Simulation summary

According to DD-RSH-CAM, Cd3ZnSe3Te [Cm] (+0.75% uniaxial strain along [100]) has a computed electronic band gap of 1.69 eV. According to PBE0, SrLaAgSe₃ [Cmcm] has a computed electronic band gap of 2.93 eV. At the r²SCAN+rVV10 level, Mo₂Mn₃Si [R-3m] (in the unit cell of Nb₂Mn₃Si) shows a computed electronic band gap of 0.00 eV. According to HSE06 hybrid DFT, GeSnS₂Se₂ [Pm] has a computed electronic band gap of 1.02 eV. According to HSE06 hybrid DFT, Hg5Se2Te3 [R3m] has a computed electronic band gap of 0.00 eV. At the r2SCAN meta-GGA level, Ti₄Ni₃Cu [Pmmm] shows a computed electronic band gap of 0.00 eV. At the DD-RSH-CAM level, Cs2MgH4 [I4/mmm] (-0.8% uniaxial strain along [100]) shows a computed electronic band gap of 5.16 eV. At the HSE12s+SOC level, alpha-tellurium dioxide shows a computed electronic band gap of 4.18 eV. Experiment gives it an optical gap of 3.69 eV (from a Tauc plot for an indirect gap, at room temperature, by diffuse reflectance, on a powder). According to HSE06 hybrid DFT, scheelite-type LuVO4 [I41/a] has a computed electronic band gap of 4.18 eV. Experimentally, LuVO4 (I41/amd) has an optical gap of 3.76 eV (at an unstated temperature, by optical absorption, on a single crystal). According to WC, MgInI₂Cl [P4/mmm] has a computed electronic band gap of 2.02 eV. According to TASK, CdI2-type silicon disulfide has a computed electronic band gap of 2.32 eV. At the TASK level, Cd₃HgS₂Se₂ [R3m] (+3% biaxial strain parallel to (10-10), zero out-of-plane strain) shows a computed electronic band gap of 1.11 eV. According to M08-SO, NbRhSi [F-43m] has a computed electronic band gap of 3.54 eV. According to DD-PBE0, yttrium sesquiselenide [C2/c] has a computed electronic band gap of 2.24 eV. According to HSE06 hybrid DFT, GaAlBAs₃ [C222₁] has a computed electronic band gap of 1.75 eV. At the BEEF-vdW level, CdSiPBi [I2₁2₁2₁] (+2.4% axial strain in the [010] direction) shows a computed electronic band gap of 0.00 eV. According to DD-r²SCANH, CaAgRhH6 [F-43m] (+0.75% uniaxial strain along [001]) has a computed electronic band gap of 3.92 eV. According to HSE06 hybrid DFT, InGaPSb [Pmm2] ((100) plane strained biaxially by +2%) has a computed electronic band gap of 0.00 eV. At the DFT-LDA level, CaSnF₆ [P312] (at 16 GPa) shows a computed electronic band gap of 5.75 eV. At the r2SCAN meta-GGA level, Pd₅Zn₂Cu [I4/mmm] (in the unit cell of Pd₅Au₂Cu) shows a computed electronic band gap of 0.00 eV. According to DFT (PBEsol), wurtzite-stannite Cu₂CdSiS₄ (at 10 GPa) has a computed electronic band gap of 1.47 eV. When Cu2CdSiS4 (orthorhombic, Pmn21) at ambient pressure is measured, the band gap is 2.45 eV. According to rev-vdW-DF2, TeSe₂ [C2] ((010) plane strained biaxially by -2.25%) (remark: doubtful: two programs disagree under rev-vdW-DF2) has a computed electronic band gap of 0.27 eV. At the HSE06 hybrid DFT level, GaAl₂N₃ [Imm2] ((001) plane strained biaxially by -1%) shows a computed electronic band gap of 4.47 eV. In the lab, GaAl2N3 (alloy, P63mc) shows a band gap of 4.87 eV (film, optical transmittance and reflectance). At the HSE06 hybrid DFT level, open-framework Si (Si24) [Cmcm] (+1.6% uniaxial strain along [010], other dimensions held) shows a computed electronic band gap of 1.09 eV. In experiments on unstrained Si (Si24, orthorhombic, Cmcm), the band gap is 1.3 eV (direct, approximate value). At the DD-r²SCANH+SOC level, AlInGaAsP₂ [C222₁] shows a computed electronic band gap of 2.18 eV. According to HSE06 hybrid DFT, Cd₅SSe₃Te [R3m] has a computed electronic band gap of 0.00 eV. According to DFT (PBEsol), BaCaSb [P4/nmm] has a computed electronic band gap of 0.00 eV. At the optB88-vdW level, LiGaSeS [I212121] shows a computed electronic band gap of 2.28 eV. According to r2SCAN meta-GGA, In3Al4P4As3 [R3m] (at 1 GPa) has a computed electronic band gap of 1.21 eV. At the DD-r²SCANH level, Al₂SSe₂ [Cc] (+2% biaxial strain parallel to (010), zero out-of-plane strain) shows a computed electronic band gap of 4.31 eV. According to WC, indium(III) antimonide [P4/nmm] has a computed electronic band gap of 0.00 eV. As measured, InSb (sphalerite, F-43m) has a band gap of 0.18 eV (at Γ). At the HSE06 hybrid DFT level, Rb₂AuF [R-3m] shows a computed electronic band gap of 2.37 eV.